Simulation summary

PBE+D3(BJ) run on SnO in Cmc21, at 3 GPa finished: average volume per atom = 16.1 Å³/atom [observed: SnO (Cmc21) at ambient pressure: volume 19.88 Å³/atom (diffraction)]
MACE-MPA-0 (machine-learned potential) run on rhombohedral ordered TiPtGe0.5Si0.5 in R3m, #160 finished: bulk elastic modulus = 169 GPa
PBEsol run on orthorhombic ordered Zr0.5Ti0.5O2 in Pmn21, #31, +1% biaxial strain in the (001) plane finished: theoretical band-gap energy = 3.27 eV [observed: unstrained Zr0.5Ti0.5O2 (alloy, Pbcn): band gap 3.65 eV (diffuse reflectance at room temperature)]
PBE run on V2H in C2/m, +3% biaxial strain in the (001) plane finished: DOS within ~0.2 eV of EF = 0.706 states/eV per atom, Fermi velocity averaged over the Fermi surface = 3.409 10⁵ m/s, strain energy per atom = 14.65 meV per atom, mean in-plane stress σ∥ (positive = tensile) = 8.069 GPa
r²SCAN run on Cd2STe in P3m1 finished: average volume per atom = 30.1 Å³/atom
PBE run on zinc-blende SiGe in F-43m finished: structural energy difference relative to the Cm form = 10.85 meV per atom
r²SCAN run on CsBa2Co2F9 in R3m finished: largest on-site spin moment = 2.740 Bohr magnetons
PBE run on gamma-nickel finished: net magnetic moment μ = 0.65 Bohr magnetons per atom [observed: saturation moment per atom 0.6 μB (fcc)]
HSE06 run on LuBiAl2O6 in P4/mmm finished: theoretical band-gap energy = 3.76 eV
PBE run on orthorhombic ordered K0.5Rb1.5NiO2 in Amm2, #38, +1.2% biaxial strain in the (001) plane finished: net magnetic moment μ = 0.40 Bohr magnetons per atom
r2SCAN+rVV10 run on BaMoP2O8 in C2/m finished: theoretical band-gap energy = 0.00 eV
RPBE run on tetragonal ScBa2BiO6 in P4/mmm, #123 finished: formation enthalpy = -2.26 eV atom⁻¹
PBE run on Li2TaNbO6 in P4/m finished: effective mass of electrons = 0.46 mₑ
revPBE run on hexagonal SbVP2I2 in P-6m2, #187 (remark: doubtful: it includes the strain energy of another functional's geometry) finished: formation enthalpy = 0.02 eV atom⁻¹
LDA run on orthorhombic ordered TiNiGe0.5Si0.5 in Pmn21, #31 (remark: doubtful: the average over energy may be far from the value at the Fermi level itself, and can even change the other way) finished: DOS within ~0.4 eV of EF = 0.575 states/eV per atom
HSE06@PBE run on orthorhombic ordered Sn0.25Ge0.75O2 in Immm, #71, +1.6% uniaxial strain along [010], other dimensions held finished: theoretical band-gap energy = 2.81 eV
PW91 run on cubic lanthanum ferrite, at 2.5 GPa finished: DOS within ~0.2 eV of EF = 0.491 states/eV per atom, DOS spin polarization near EF = -58.30 %
PBEsol run on orthorhombic Fe2PtNi in Cmmm, #65, -3% biaxial strain in the (010) plane finished: net magnetic moment μ = 1.54 Bohr magnetons per atom
PBE run on monoclinic ordered Ge0.25Si0.75 in Cm, #8, -2% uniaxial strain along [001] finished: largest Ge–ligand distance in the first coordination shell = 2.476 Å, average transverse strain = 0.356 %
HSE06@PBE run on NbS2Cl2, sheet, on the lattice of NbS2Br2 finished: ionization potential (IP) = 6.04 eV
PBE+rVV10L run on trigonal ordered In0.75Ga0.25As in P3m1, #156 (remark: doubtful: it includes the strain energy of another functional's geometry) finished: formation enthalpy = -0.19 eV atom⁻¹
PBEsol run on cubic GeNiSi in F-43m, #216 finished: DOS within ~0.2 eV of EF = 0.327 states/eV per atom, Fermi velocity averaged over the Fermi surface = 7.558 10⁵ m/s
PBE run on monoclinic GaIn2BSb4 in Pm, #6 finished: average volume per atom = 29.8 Å³/atom
r²SCAN run on monoclinic NaAgGeS3 in P21, #4 finished: average volume per atom = 23.7 Å³/atom